Compound, Space group, Theory, Atomic volume [Å^3/atom], observed
Ag2Se, No. 214, DFT-r2SCAN, 20.9, "Ag2Se (P212121): volume 19.86 Å³/atom (290 K, diffraction)"
NaLi2In3Se3S3, Cm, r²SCAN+rVV10, 20.7, -
SnAuLi2, No. 216, DFT-PBEsol, 16.7, volume 16.68 Å³/atom (diffraction)
BiGa2NaKSb7, No. 31, DFT-r2SCAN, 32.6, -
SnSrSe2, No. 15, r²SCAN+rVV10, 29.7, -
AlLiO2, No. 122, DFT-r2SCAN, 10.1, "AlLiO2 (P41212): volume 10.43 Å³/atom (345 K, diffraction)"
MoMgTeO6, No. 18, r²SCAN+rVV10, 12.9, "volume 13.12 Å³/atom (296 K, diffraction)"
Co4NiBe3GeSi, R3m, DFT-r2SCAN, 9.6, -
ZnCdTeS, No. 156, DFT-HSE06, 27.2, -
KTlTi2V2O10, Pna21, r²SCAN+U, 15.2, -
TaCuCOF6, No. 198, r²SCAN+U+rVV10, 16.9, -
ZnCu2LiTe4, No. 121, r²SCAN+rVV10, 26.4, -